Calculated properties

1. KCl: revTPSS (remark: without LO-TO splitting) highest phonon wavenumber at q = 0 (without LO–TO splitting) 127 1/cm [measured: highest zone-centre phonon = 145.4 cm⁻¹]
2. rock-salt CaTe [Fm-3m]: BLYP bulk elastic modulus 34 GPa [measured: bulk modulus = 42 GPa (NaCl type, mean cation polyhedral modulus, equals crystal's by symmetry)]
3. rutile MgF$_{2}$ [P4$_{2}$/mnm, #136]: r²SCAN-L a 4.617 Å, unit cell dimension c 3.042 Å [measured: a = 4.623, c = 3.052 Å (tetragonal, 298 K)]
4. L12 FePt$_{3}$ [Pm$\bar{3}$m, #221]: OFR2 a 3.863 Å [measured: a = 3.866 Å (isoferroplatinum)]
5. eitelite Na$_{2}$Mg(CO$_{3}$)$_{2}$: rev-vdW-DF2 a 4.956 Å, unit cell dimension c 16.333 Å [measured: a = 4.939, c = 16.382 Å (single crystal, synchrotron single-crystal XRD)]
6. herzenbergite (SnS): rVV10 mean atomic volume 25.9 Å^3/atom [measured: volume = 24.54 Å³/atom (diffraction)]
7. LiAlO2 [P41212]: LAK mean atomic volume 10.5 Å^3/atom [measured: volume = 10.43 Å³/atom (345 K, diffraction)]
8. theta-CuAl2 [I4/mcm]: vdW-DF3-opt2 mean atomic volume 14.7 Å^3/atom [measured: volume = 14.96 Å³/atom (diffraction)]
9. pyrite-type PtAs$_{2}$: PBE0 mean atomic volume 17.8 Å^3/atom [measured: volume = 17.70 Å³/atom (diffraction)]
10. phenakite-type Li$_{2}$MoO$_{4}$: vdW-DF-cx calculated energy gap 4.41 eV
11. D019 YAl$_{3}$ [P6$_{3}$/mmc, #194]: LDA a 6.150 Å, unit cell dimension c 4.557 Å [measured: a = 6.299, c = 4.584 Å (hexagonal, low-temperature)]
12. paraelectric SbSI, structure relaxed with r2SCAN+rVV10: G₀W₀@PBE calculated energy gap 2.32 eV [measured: band gap = 1.89 eV (paraelectric orthorhombic Pnma, single crystal, 300 K, optical absorption spectroscopy)]
13. NaCaB$_{5}$O$_{6}$(OH)$_{6}$·5H$_{2}$O [P$\bar{1}$, #2]: LAK mean atomic volume 8.4 Å^3/atom [measured: volume = 8.61 Å³/atom (diffraction)]
14. rhodochrosite (MnCO₃): HSE06+D3 (remark: D3 may have made this false) elastic stiffness c33 129 GPa, elastic stiffness c44 44.9 GPa, elastic stiffness c66 64.8 GPa [measured: C33 = 133 GPa (Brillouin scattering), C44 = 44.5 GPa (Brillouin scattering), C66 = 66 GPa (Brillouin scattering)]
15. corundum-type Mg$_{4}$Ta$_{2}$O$_{9}$: vdW-DF-cx a 5.177 Å, unit cell dimension c 14.049 Å [measured: a = 5.17, c = 14.143 Å (Nb2Mn4O9 type)]
16. T′-Nd$_{2}$CuO$_{4}$ [I4/mmm, #139]: r²SCAN0 (remark: 4f levels left out) calculated smallest direct gap 4.25 eV